First-principles data

laitakarite (Bi4Se3), (10-10) biaxial strain, ε = +1% by rVV10 => strain energy per atom 0.903 meV atom⁻¹, mean in-plane normal stress in the tension-positive convention 0.466 GPa
C10H6Cl6N2O2 (space group P-1, No. 2) by r2SCAN+D3(BJ) => theoretical Eg 2.9 eV
Cr4CP3 (space group C2, No. 5), under an applied pressure of 12 GPa by r2SCAN => electronic DOS in a window of about ±0.4 eV centered on the Fermi energy 0.566 states/eV per atom
MgS (space group P3m1, No. 156) by PBEsol (remark: without LO-TO splitting) => highest phonon wavenumber at q = 0 (without LO–TO splitting) 397 cm⁻¹ [lab value: MgS (Fm-3m): highest zone-centre phonon 240 cm⁻¹ (infrared spectroscopy)]
Na3ScCl6 (space group R3, No. 146) by PET-OMat-S (machine-learned potential) => average volume per atom 26 Å³ per atom
C10H8Cl2F2N2Pt (space group P-1, No. 2), under an applied pressure of 1 GPa by rVV10 (remark: doubtful) => directionally averaged hole effective mass (harmonic mean) 6.593 m₀
Ta3Nb2C5 (space group Immm, No. 71), (010) biaxial strain, ε = +2.25% by optB88-vdW => theoretical Eg 0.0 eV
Al5PtPd2 (space group I4/mmm, No. 139) by EAM (force field) => elastic modulus C44 56.67 GPa, Poisson's ratio from the Hill-averaged bulk and shear moduli 0.342, longitudinal wave velocity of the polycrystalline aggregate 5.098 km s⁻¹, transverse sound velocity vt of the polycrystalline aggregate 2.500 km s⁻¹, Debye temperature ΘD from the average sound velocity 336.0 K
CaSrTi2O6 (space group I-42m), at 4 GPa by HSE06 => theoretical Eg 3.7 eV
Co4RhVS8 (space group R3m) by PET-OMat-S (machine-learned potential) => elastic modulus C44 38.67 GPa, Poisson's ratio from the Hill-averaged bulk and shear moduli 0.323, longitudinal wave velocity of the polycrystalline aggregate 5.561 km s⁻¹, transverse sound velocity vt of the polycrystalline aggregate 2.845 km s⁻¹, Debye temperature ΘD from the average sound velocity 380.9 K
Ag2Ga2SSe3 (space group P1, No. 1), ordered, space group P1, 50% unlike pairs by PET-OMat-S (machine-learned potential) => formation energy -0.3 eV/atom
Mo4Au3O12 (space group Im-3, No. 204), (001) biaxial strain, ε = +2% by HSE06 => theoretical Eg 0.0 eV
KRb3Li4Te4 (space group I4mm, No. 107), (001) biaxial strain, ε = -0.5% by N12 => electron effective mass 0.23 m₀
Zr3PdNi3As4 (space group Pm, No. 6) by PBEsol+DMFT => theoretical Eg 0.0 eV
CaLaY2Te4 (space group P2/m), +1.6% uniaxial strain along [001] by r2SCAN => a 7.657 Å, lattice parameter b 4.407 Å, unit cell dimension c 7.852 Å, D_calc 5.750 g cm⁻³, average nearest-neighbor distance 3.117 Å, min. Y–1NN distance 3.079 Å
BaAg2CuF8 (space group I-4, No. 82), under an applied pressure of 5 GPa by MACE-MPA-0 (machine-learned potential) => average volume per atom 14 Å³ per atom
U2RuGa8 (space group P4/mmm, No. 123), uniaxial [001] strain of +2.4%, laterally clamped by PBEsol+SOC (remark: not the ground state; doubtful) => electronic DOS in a window of about ±0.4 eV centered on the Fermi energy 1.175 states/eV per atom, largest on-site spin moment 1.196 μ_B, largest magnitude of the atomic orbital moment μL 1.410 μ_B
YVOSe2 (space group C2/m, No. 12), FM spin arrangement by BEEF-vdW => electronic DOS in a window of about ±0.2 eV centered on the Fermi energy 0.603 states/eV per atom, degree of spin polarisation around EF 96.11 %, largest on-site spin moment 1.903 μ_B
Ba3Bi2O7 (space group I4/mmm), +1% biaxial strain in the (001) plane by MACE-MPA-0 (machine-learned potential) => average volume per atom 19 Å³ per atom
TiZr3S4Se4 (space group P3m1, No. 156) by LDA (remark: doubtful: it includes the strain energy of another functional's geometry) => formation energy -1.4 eV/atom
MgNbRh2 (space group Fm-3m) by HSE06 => electronic DOS in a window of about ±0.2 eV centered on the Fermi energy 0.592 states/eV per atom, Fermi velocity averaged over the Fermi surface 3.742 10⁵ m/s, elastic modulus C11 148.1 GPa, elastic modulus C12 222.5 GPa, elastic modulus C44 80.37 GPa
MgHg3Se4 (space group Pc, No. 7) by r2SCAN => D_calc 6.799 g cm⁻³, average nearest-neighbor distance 2.628 Å, a 7.500 Å, lattice parameter b 8.660 Å, unit cell dimension c 7.518 Å, β (conventional cell) 109.6 deg
triple perovskite Ba3NiNb2O9, uniaxial [11-20] strain of -2.25%, laterally clamped by HSE06 => theoretical Eg 4.2 eV
C2H6Zn (space group P2_1/c, No. 14), under an applied pressure of 8 GPa by rVV10 => lowest zone-center optical phonon frequency (negative if imaginary) 80.99 cm⁻¹
C6H4ClNO2 (space group P-1, No. 2), under an applied pressure of 3 GPa by rVV10 => average volume per atom 10 Å³ per atom [lab value: C6H4ClNO2 (P-1) at ambient pressure: volume 11.01 Å³/atom (90 K, diffraction)]
LaCsSe2 (space group R-3m) by SCAN+rVV10 => average volume per atom 36 Å³ per atom
Rb2SiH6 (space group Fm-3m), on the lattice of Cs2SiH6 by PBEsol => polycrystalline shear modulus in the Voigt-Reuss-Hill approximation 8.13 GPa, E_Hill 19.12 GPa, elastic modulus C11 21.72 GPa, elastic modulus C12 3.85 GPa, elastic modulus C44 7.64 GPa
Ca2In (space group Pnma, No. 62), (001) biaxial strain, ε = +1% by PBEsol => electronic DOS in a window of about ±0.4 eV centered on the Fermi energy 0.801 states/eV per atom, strain energy per atom 0.800 meV atom⁻¹, mean in-plane normal stress in the tension-positive convention 0.603 GPa
ScAl6GaN8 (space group P3m1, No. 156), +3.6% uniaxial strain parallel to [0001] by LDA => theoretical Eg 2.2 eV
PbCd3S4 (space group Pm, No. 6) by PBEsol+D3(BJ) => electron effective mass 0.26 m₀
SbAsTe3 (space group P2_1/m, No. 11) by PBEsol => average volume per atom 31 Å³ per atom
Li2Al2GeO6 (space group C2/m, No. 12) by optB88-vdW (remark: doubtful: it includes the strain energy of another functional's geometry) => formation energy -2.8 eV/atom